First-principles data

crystal  space group  system  theory  result  observed
Al1 Pt2 Sb1 Zr2  Pmn2_1  -  r2SCAN+D3  magnetic moment 0.0 μB per atom  -
In1 K1 Te2  I-42d  -  DFT-PBE  computed band-gap energy 1.2 eV  -
Be1 Ir1 Zr1  P-62m  -  DFT (r2SCAN)  ΔEf -0.6 eV per atom  -
TiCl3  P-1  -  r2SCAN+rVV10  largest atomic magnetic moment 0.76 μ_B; saturation magnetisation μ_0M_s 0.06 T; energy of the lowest non-ferromagnetic order relative to the ferromagnetic state 2 meV per magnetic atom  -
Bi1 Br3 Cs4  Imma  -  HSE06+D3  mean atomic volume 40 A^3/atom  -
palladium silicide (Pd2Si)  P-62m  -  DFT (r2SCAN)  mean atomic volume 14 A^3/atom  volume = 13.94 Å³/atom (diffraction)
Sn1 V2 Zr1  Fm-3m  -  DFT (r2SCAN)  mean atomic volume 18 A^3/atom  -
I14 In2 Th3  C2  -  r2SCAN+rVV10  density 5.76 g/cm3; decomposition energy ΔEd (compound minus competing phases) 62 meV/atom; cohesive energy (E_coh) 3.50 eV per atom  -
Sc2CBi  P63/mmc  -  DFT (r2SCAN)  elastic shear modulus 54 GPa; E-modulus 137 GPa  -
tetragonal YOF  P4/nmm  -  r2SCAN0  computed smallest direct gap 7.98 eV; density 5.20 g/cm3; decomposition energy ΔEd (compound minus competing phases) 19 meV/atom  YOF (R-3m): band gap = 7.2 eV (powder); YOF (phase not stated): density = 5.18 g/cm³
Cl6 Cr2 Rb1  I-4  -  r2SCAN+U  magnetic moment 0.8 μB per atom  -
Ge2 K1 Ni2  I4/mmm  -  DFT (r2SCAN)  mean atomic volume 20 A^3/atom  -
C7H8S2  P1  -  r2SCAN+D4  computed band-gap energy 3.5 eV  -
barium metaphosphate (BaP2O6)  P-31m  -  DFT-PBE  density 4.51 g/cm3; decomposition energy ΔEd (compound minus competing phases) 251 meV/atom; cohesive energy (E_coh) 5.32 eV per atom  BaP2O6 (amorphous): density = 3.66 g/cm³ (melt-quenched glass)
aluminum potassium sulfate (KAl(SO4)2)  R-3  -  hybrid DFT (HSE06)  computed smallest direct gap 8.00 eV; density 2.69 g/cm3; decomposition energy ΔEd (compound minus competing phases) -31 meV/atom  KAl(SO4)2 (P321): density = 2.75 g/cm³
Pt6BeHg2  P-3m1  -  DFT (r2SCAN)  computed band-gap energy 0.0 eV  -
Ag1 Au2 Bi2 K3  C2/m  -  r2SCAN+rVV10  density 7.09 g/cm3; cohesive energy (E_coh) 2.72 eV per atom  -
B1 H1 S1  P2_13  -  DFT-PBE  density 2.18 g/cm3; decomposition energy ΔEd (compound minus competing phases) -12 meV/atom; cohesive energy (E_coh) 4.13 eV per atom  -
B2 Co5 Mn1 Ta2  P4/mbm  -  DFT-PBE  density 11.10 g/cm3; decomposition energy ΔEd (compound minus competing phases) 7 meV/atom; cohesive energy (E_coh) 6.17 eV per atom; electronic DOS g(EF) 0.65 per eV per atom  -
Ca3 Ge7 Ni2  Cmmm  -  DFT (r2SCAN)  mean atomic volume 19 A^3/atom  -
Au1 Cu1 S4  P2_1/m  -  r2SCAN+rVV10  ΔEf 0.0 eV per atom  -
Ba2 Cd1 Cu2 S4  P-4m2  -  DFT (r2SCAN)  density 5.31 g/cm3; decomposition energy ΔEd (compound minus competing phases) 55 meV/atom; cohesive energy (E_coh) 4.05 eV per atom  -
Ag2 O2 Pd1  Immm  -  r2SCAN+rVV10  ΔEf -0.3 eV per atom  -
vanadium tetrasulfide (VS4)  P-1  no spin  r2SCAN+rVV10  mean atomic volume 22 A^3/atom  VS4 (C2/c): volume = 20.99 Å³/atom (diffraction)